Computed values

| compound | symmetry | system | method | remark | result | lab value |
|---|---|---|---|---|---|---|
| Rb2K3NaF6 | C2 | - | DFT-PBEsol | - | ε_∞ (isotropic average) 2.022; mean long-wavelength refractive index 1.422 | - |
| B5N4As | I-4 | - | DFT-r2SCAN | - | softest optical mode frequency at q = 0 (negative if unstable) 386.9 cm-1; isotropic average of the lattice thermal conductivity tensor at 300 K 80.45 W/mK; phonon thermal conductivity κ_ph in the plane normal to c at 300 K 78.94 W/mK; lattice thermal conductivity parallel to c (300 K) 83.47 W/mK; mean κ_lat of the monoisotopic crystal at T = 300 K 86.12 W/mK | - |
| CrNi5 | Cmmm | - | DFT-r2SCAN | - | formation energy 0.03 eV/atom | - |
| Si2GeSn | Cm | uniaxial strain ε = -0.5% along [010] | PET-OMAD-S (machine-learned potential) | - | average volume per atom 24.8 Å3/atom | - |
| TiNbAl4 | Amm2 | - | DFT-r2SCAN | - | mass density 4.339 g/cm3; nearest-neighbor distance averaged over all atoms 2.713 Å; a 3.968 Å; lattice parameter b 3.920 Å; c 12.24 Å; average distance from the Nb site to its 12 nearest neighbors 2.845 Å | - |
| V5Cr3 | R32 | - | DFT (LDA) | - | mean density of states in a window of roughly ±0.4 eV centred on E_F 1.232 states/eV per atom | - |
| WCl6 | R-3 | under an applied pressure of 8 GPa | r2SCAN+D3(BJ) | without LO-TO splitting | highest-frequency Γ mode without LO–TO splitting 446 cm-1 | WCl6 (R-3) at ambient pressure: highest zone-centre phonon = 409 cm⁻¹ (powder, 295 K, FT-Raman) |
| Ca2Zn3O5 | R3m | - | DFT-PBEsol | - | electron effective mass m* 0.25 m_e | - |